Crystal  Symmetry  Case  lab value  Functional  Remark  Result
trigonal CdMg₂N₂  P3̄m1, No. 164  -  -  PBEsol  without LO-TO splitting  maximum zone-center phonon frequency (no LO-TO splitting) 496 cm-1
wurtzite BP  P63mc  -  BP (zinc blende, F-43m): highest zone-centre phonon = 794 cm⁻¹ (300 K, Raman scattering)  PBE+D3  without LO-TO splitting  maximum zone-center phonon frequency (no LO-TO splitting) 822 cm-1
rhombohedral CGe  R3̄m, No. 166  -1.2% uniaxial deformation along [0001]  -  RPBE  -  atomic volume 12.7 A^3/atom
tetragonal AlN₂Ti  P4/nmm, No. 129  -  -  PBEsol  -  atomic volume 8.8 A^3/atom
MgZn2Te3  P3m1  -  -  LDA  -  atomic volume 28.4 A^3/atom
half-Heusler NiSbSc  -  +2.4% uniaxial deformation along [001]  -  LDA  -  strain energy Es 6.145 meV atom⁻¹; tension-positive uniaxial stress 4.526 GPa
tetragonal Ru₂TaTi  P4/mmm, No. 123  -  -  PBEsol  -  atomic volume 14.8 A^3/atom
zinc-blende SeZn  -  +1% uniaxial deformation along [001]  unstrained SeZn (cubic, F-43m): electron mass = 0.16 m_e  LDA  -  electron effective mass m* 0.08 m_e